{"formula": "cubic Co2 Nb1", "sg": "No. 227", "xc": "TM", "cell volume per atom [Å³ per atom]": 12, "measured": "volume = 12.95 Å³/atom (diffraction)"}
{"formula": "monoclinic Ge1 Mg2 O6 Sn1", "sg": "No. 12", "case": "periodic 1/1 multilayer", "xc": "DFT (LDA)", "cell volume per atom [Å³ per atom]": 10}
{"formula": "Fe2CoNi4W", "sg": "P4/mmm", "case": "2 + 2 superlattice", "xc": "EAM (force field)", "cell volume per atom [Å³ per atom]": 12}
{"formula": "ZrTiTe4", "sg": "C2/m", "xc": "r2SCAN+D3(BJ)", "cell volume per atom [Å³ per atom]": 29}
{"formula": "cubic LAO", "sg": "No. 221", "xc": "rSCAN", "cell volume per atom [Å³ per atom]": 11, "measured": "volume = 11.08 Å³/atom (diffraction)"}
{"formula": "hexagonal Ag1 B1 Pt1", "sg": "No. 187", "case": "periodic 2/2 multilayer", "xc": "DFT (LDA)", "cell volume per atom [Å³ per atom]": 13}
{"formula": "orthorhombic Cu1 Hf4 Pd1", "sg": "No. 65", "xc": "DFT-r2SCAN", "cell volume per atom [Å³ per atom]": 19}
{"formula": "cubic cadmium oxide", "sg": "No. 225", "xc": "PBEsol+D3(BJ)", "cell volume per atom [Å³ per atom]": 13, "measured": "volume = 12.95 Å³/atom (diffraction)"}
{"formula": "cubic Al1 Co1 Ru1 Ta1", "sg": "No. 216", "xc": "DFT-PBEsol", "cell volume per atom [Å³ per atom]": 14}
{"formula": "rhombohedral Al1 Cu2 O4 Sc1", "sg": "No. 166", "case": "periodic 2/2 multilayer", "xc": "DFT-r2SCAN", "cell volume per atom [Å³ per atom]": 11}
{"formula": "monoclinic C2 Cu2 N2 S1 Se1", "sg": "No. 6", "case": "periodic 3/3 multilayer", "xc": "DFT-PBEsol", "cell volume per atom [Å³ per atom]": 18}
{"formula": "monoclinic Ge2 N4 O1 S1 Si2", "sg": "No. 8", "case": "periodic 2/2 multilayer", "xc": "DFT-PBEsol", "cell volume per atom [Å³ per atom]": 13}